Benchmark for Yb4Rh7Sb6 (Im-3m)

Volume: lab: 19.05 Å³/atom (293 K, diffraction) | calculated: r2SCAN meta-GGA 19.49 Å³/atom
Lattice constant a: lab: 8.652 Å (293 K, diffraction); 8.659 Å (single crystal, single-crystal X-ray diffraction) | calculated: r2SCAN meta-GGA 8.718 Å